Calculated properties

PrCrS3 (Pm-3m, #221) was studied in PBEsol, where its density equals 5.112 g/cm³, its average nearest-neighbor distance equals 2.461 Å, its lattice parameter a equals 4.545 Å and its mean distance d_avg of the 2 nearest atoms from the S site equals 2.273 Å.

Cu (Fm-3m) was studied in PBEsol, where its atomic volume equals 11 Å^3/atom. In the lab, it shows a volume of 11.50 Å³/atom (diffraction).